{"formula": "CdSbO2F", "sg": "No. 11", "xc": "r2SCAN meta-GGA", "formation energy [eV atom⁻¹]": -1.7}
{"formula": "MnO2", "sg": "R-3m", "lab value": "MnO2 (β, P42/mnm): formation enthalpy -520 kJ/mol (298.15 K)", "xc": "r²SCAN+rVV10", "formation energy [eV atom⁻¹]": -2.0}
{"formula": "BaCa2Sb2", "sg": "No. 139", "xc": "r²SCAN+rVV10", "formation energy [eV atom⁻¹]": -1.1}
{"formula": "BaSrFe2O6", "sg": "No. 186", "xc": "r2SCAN meta-GGA", "formation energy [eV atom⁻¹]": -2.2}
{"formula": "germanium disulphide", "sg": "No. 6", "lab value": "GeS2 (P21/c): formation enthalpy -125 kJ/mol (at 298 K, by fluorine bomb calorimetry)", "xc": "DFT (PBE)", "formation energy [eV atom⁻¹]": -0.2}
{"formula": "CsLiPtSe3", "sg": "No. 12", "xc": "DFT (PBE)", "formation energy [eV atom⁻¹]": -0.8}
{"formula": "AgVF4", "sg": "No. 14", "xc": "r²SCAN+U", "formation energy [eV atom⁻¹]": -2.5}
{"formula": "gadolinium indate", "sg": "No. 194", "xc": "r2SCAN meta-GGA", "formation energy [eV atom⁻¹]": -2.8}
{"formula": "KHgP", "sg": "No. 194", "xc": "HSEsol", "formation energy [eV atom⁻¹]": -0.4}
{"formula": "Ca4TiSn3O12", "sg": "No. 2", "xc": "HSE06 hybrid DFT", "formation energy [eV atom⁻¹]": -2.5}
{"formula": "Ni2Mn3O8", "sg": "No. 2", "xc": "DFT (PBE)", "formation energy [eV atom⁻¹]": -1.4}
{"formula": "LaPtAs", "sg": "No. 194", "xc": "r2SCAN meta-GGA", "formation energy [eV atom⁻¹]": -1.5}
{"formula": "Ca3Cu2O4Cl2", "sg": "No. 139", "xc": "r²SCAN+rVV10", "formation energy [eV atom⁻¹]": -2.3}
{"formula": "CsFeO2", "sg": "P63mc", "xc": "r²SCAN+U", "formation energy [eV atom⁻¹]": -1.8}
{"formula": "LaYS3", "sg": "Fddd", "xc": "r2SCAN meta-GGA", "formation energy [eV atom⁻¹]": -2.4}
{"formula": "zinc thioindate", "sg": "No. 55", "xc": "DFT (PBE)", "formation energy [eV atom⁻¹]": -0.5}